Formula; Symmetry; Case; Theory; Remark; Result; observed
TaWSi4; C2/m; +3% uniaxial strain along [100]; TPSS; -; near-Fermi-level density of states (DOS, window half-width ≈ 0.2 eV) 0.252 states/eV per atom; -
InTlCu2Se4; #82; -2.4% [001] uniaxial strain; GGA-PBE; -; cell volume per atom 25.9 Å3/atom; -
Cu7Ag2NiPt2; #47; (001) biaxial strain, ε = -1.2%; GGA-PBEsol; -; "unit cell dimension a 3.570 Å; b lattice parameter 3.748 Å; c-axis lattice parameter 11.39 Å; density 12.09 g/cm^3; nearest-neighbor distance averaged over all atoms 2.561 Å; minimum first-shell distance around Cu 2.536 Å"; -
MoNb5C3B3; #156; -; PET-MAD-S 1.6 (machine-learned potential); -; cell volume per atom 11.6 Å3/atom; -
GaIn2N2As; #44; -; GGA-PBEsol; -; "GH 46.62 GPa; Young's modulus E in the Hill approximation 122.2 GPa; Poisson's ratio (Voigt–Reuss–Hill average) 0.310; HV (empirical estimate) 7.040 GPa; longitudinal wave speed cL in a polycrystal 5.149 km s⁻¹; shear sound speed (polycrystalline) 2.700 km s⁻¹"; -
SrLi4CTe; R3m; at 9 GPa; rSCAN; -; cell volume per atom 15.0 Å3/atom; -
InScN2; #166; +3% [0001] uniaxial strain; r²SCAN; without LO-TO splitting; highest phonon wavenumber at q = 0 (without LO–TO splitting) 586 cm⁻¹; -
tungsten(IV) sulfide (WS2); -; sheet, strained +1.2% along both in-plane axes; GGA-PBE; -; electron affinity χ 4.00 eV; -
BiAlO4; #152; -; HSE06@PBE; -; theoretical smallest direct gap 2.834 eV; -
copper iron tin sulphide (Cu2FeSnS4); #42; -; GGA-PBEsol; -; "unit cell dimension a 7.603 Å; b lattice parameter 7.613 Å; c-axis lattice parameter 10.52 Å; density 4.692 g/cm^3; nearest-neighbor distance averaged over all atoms 2.279 Å; minimum first-shell distance around Fe 2.242 Å"; Cu2FeSnS4 (stannite, I-42m): density 4.4 g/cm³ (average for mineral)
Ga3In5Au4; #215; -; AM05; -; theoretical band gap 0.00 eV; -
Ta2SnS6; -; sheet; GGA-PBEsol; -; "nearest-neighbor distance averaged over all atoms 2.494 Å; thickness d from the bottommost to the topmost atom 3.790 Å; unit cell dimension a 3.207 Å; b lattice parameter 19.91 Å; Sn-site bond length averaged over the 4 nearest neighbours 2.711 Å"; -
ZrSSe; #156; -; HSE06; -; theoretical smallest direct gap 2.007 eV; -
Mg4HfSiO8; C2/m; -; GGA-PBE; -; "GH 76.18 GPa; Young's modulus E in the Hill approximation 194.6 GPa; Poisson's ratio (Voigt–Reuss–Hill average) 0.278; longitudinal wave speed cL in a polycrystal 7.274 km s⁻¹; shear sound speed (polycrystalline) 4.037 km s⁻¹; Debye temperature derived from elastic moduli 602.7 K"; -
InY2N3; #139; -; PBE0@PBE; -; theoretical smallest direct gap 2.634 eV; -
α-quartz silicon(IV) oxide; -; -; LDA; -; average ε∞ 2.455; electronic permittivity 2.4 (α-quartz)
GaTlSSe; -; sheet; GGA-PBEsol; -; theoretical band gap 0.42 eV; -
GaIn3Se3S; #156; pressure: 4 GPa; r2SCAN+D3(BJ); -; cell volume per atom 24.9 Å3/atom; -
MnTaZr; #74; (010) biaxial strain, ε = -3%; GGA-PBEsol; -; near-Fermi-level density of states (DOS, window half-width ≈ 0.2 eV) 0.782 states/eV per atom; -
NbTaS5; #38; -; GGA-PBE; -; cell volume per atom 24.7 Å3/atom; -
Sc2Ge2Te5; #164; -; rev-vdW-DF2; -; theoretical smallest direct gap 0.780 eV; -
cubic barium zirconium oxide; #221; +1.6% [111] uniaxial strain; GW (G₀W₀@PBE); -; theoretical band gap 4.57 eV; unstrained BaZrO3 (Pm-3m): band gap 4.93 eV (powder, diffuse reflectance)
niobium monophosphide (NbP); #187; -; SevenNet-l3i5 (machine-learned potential); -; Debye temperature derived from elastic moduli 578.0 K; -
Cs2S3; Cmc21; on the lattice of Cs2Se3; r²SCAN; doubtful; direction-averaged hole mass mh (harmonic mean) 6.676 m₀; -